Calculated properties

Compound; Space group; System; Method; Remark; Result; measured
lithium iridate; C2/m; +1% uniaxial strain along [001]; PBEsol; -; "highest spin magnetic moment among all atomic sites 0.544 μB; strain energy 0.093 meV/atom; uniaxial tensile stress (negative in compression) 0.496 GPa"; Li2IrO3 (Fddd): ordered moment 0.47 μB (for Ir, for a moment that rotates on an ellipse, at 5.6 K, by neutron diffraction, on a powder)
Mo2NbSe8W; P3m1; -2% biaxial strain in the (0001) plane; PBE+D3(BJ); -; computed band-gap energy 0.0 eV; -
rock-salt zinc sulfide; Fm-3m; -; SevenNet-0 (machine-learned potential); -; volume per atom 17 A^3/atom; ZnS (16-layer polytype, P63mc): volume 19.78 Å³/atom (diffraction)
GePb3Sn3; Cm; -; r2SCAN; -; Pb-site bond length averaged over the 4 nearest neighbours 2.911 Å; -
AlGaN2; Cm; -; revPBE+D3; -; computed smallest direct gap 2.894 eV; -
tetragonal tungsten disilicide; I4/mmm; -; WC; doubtful: it includes the strain energy of another functional's geometry; structural energy difference relative to the P6222 form -67.58 meV/atom; -
AgCuTi2; P4mm; +1.5% biaxial strain in the (001) plane, other dimensions held; PET-OMat-S (machine-learned potential); -; "strain energy 5.443 meV/atom; mean in-plane stress σ∥ (positive = tensile) 3.559 GPa"; -
hafnium diselenide; -; two-dimensional structure, +1.6% uniaxial strain in its plane, at right angles to a shortest lattice vector; LDA; without LO-TO splitting; top zone-centre optical mode 225 cm⁻¹; -
Al2BaO6Sn; R32; -; PBEsol; doubtful: the gap is so narrow that the bands may be inverted; direction-averaged hole mass mh (harmonic mean) 1.158 m₀; -
GeSi5; P3m1; -; LDA; without LO-TO splitting; top zone-centre optical mode 511 cm⁻¹; -
3C-SiC; F-43m; +3% biaxial strain in the (110) plane; PBEsol; -; "mass density 3.054 g/cc; mean nearest-neighbour distance 1.905 Å; shortest C nearest-neighbour distance 1.905 Å; maximum first-shell C–neighbour separation r_max 1.937 Å; out-of-plane strain ε⊥ for the (110) orientation -0.768 %"; unstrained SiC (β, F-43m): density 3.22 g/cm³ (X-ray density)
TlGeI3; P21/m; -; HSE06@PBE; -; computed band-gap energy 2.6 eV; -
Al7InN8; P4/mmm; -; PBEsol; -; direction-averaged hole mass mh (harmonic mean) 0.435 m₀; -
CaC2-type barium peroxide; -; -; PBE+D3; -; lowest zone-center optical phonon frequency (negative if imaginary) 149.0 cm⁻¹; -
CdSnSSe; P4/mmm; on the lattice of PbSnSSe; MACE-MPA-0 (machine-learned potential); -; lowest zone-center optical phonon frequency (negative if imaginary) -118.1 cm⁻¹; -
AlGaN3Y; Cm; -1.5% uniaxial strain along [100]; PBE; -; conduction-band effective mass 0.70 m₀; -
AsGa4Sb3; P-43m; -; r2SCAN+SOC; doubtful; D(E) averaged from about 0.2 eV below to about 0.2 eV above EF 0.017 states/eV per atom; -
GeNbO8ScSi; I-4m2; -; SevenNet-l3i5 (machine-learned potential); without LO-TO splitting; top zone-centre optical mode 967 cm⁻¹; -
NbN; I41md; -0.75% biaxial strain in the (001) plane; PBE; -; "strain energy 3.149 meV/atom; mean in-plane stress σ∥ (positive = tensile) -5.932 GPa"; -
Li2NbS6Ta; Pmc21; -; PBE; -; conduction-band effective mass 0.61 m₀; -
Si2TaZr; Pmm2; -; PBE; -; formation energy per atom -0.4 eV per atom; -
MgSe6Zn5; Pmm2; -; PBEsol; -; "mass density 4.963 g/cc; mean nearest-neighbour distance 2.451 Å; unit-cell parameter a 4.019 Å; lattice parameter b 12.09 Å; length of lattice vector c 5.683 Å; Se-site bond length averaged over the 4 nearest neighbours 2.464 Å"; -
Al3As5In3P; P3m1; -; r2SCAN; -; "modulus of rigidity (Hill average) 36.39 GPa; aggregate Young's modulus Y (VRH) 92.68 GPa; C11 122.8 GPa; C12 43.40 GPa; C13 36.28 GPa"; -
Cd2SSe; Cm; -; PBE; -; conduction-band effective mass 0.09 m₀; -
α-cristobalite silica; -; -; PBEsol; -; volume per atom 15 A^3/atom; volume 14.27 Å³/atom (diffraction)
wurtzite aluminum arsenide; -; on the lattice of GaAs; PBE+D4; -; "C33 152.6 GPa; C44 31.29 GPa; Poisson's ratio νH in the Hill approximation 0.277; vL (polycrystal) 5.819 km s⁻¹; isotropic aggregate VS 3.233 km s⁻¹; Debye temperature (elastic) 378.5 K"; "unstrained AlAs (F-43m): Poisson's ratio 0.27, longitudinal speed of sound 5.7 km/s (approximate, derived from GaAs/AlAs superlattice line frequencies with elastic model, along growth axis, Raman folded acoustic phonons); unstrained AlAs (sphalerite, F-43m): Debye temperature 417 K"
InLiO; P4222; -; r2SCAN; -; computed band-gap energy 0.0 eV; -
BaSrTi2O6; Fm-3m; at 7.5 GPa; SevenNet-l3i5 (machine-learned potential); -; volume per atom 12 A^3/atom; -
AlAs8B7; Pmm2; -; r2SCAN+D3(BJ); -; volume per atom 19 A^3/atom; -
CLi4O6Ti; C2; -1% biaxial strain in the (001) plane; PBEsol; -; "direction-averaged hole mass mh (harmonic mean) 2.019 m₀; strain energy 0.783 meV/atom; mean in-plane stress σ∥ (positive = tensile) -1.284 GPa"; -
Ca2MoWO8; I-4; -; PBE; -; "mass density 5.028 g/cc; mean nearest-neighbour distance 1.906 Å; unit-cell parameter a 5.288 Å; length of lattice vector c 11.52 Å; Ca-site bond length averaged over the 8 nearest neighbours 2.486 Å"; -
HfO6SnSr2; I4/m; -; r2SCAN; doubtful; direction-averaged hole mass mh (harmonic mean) 1.939 m₀; -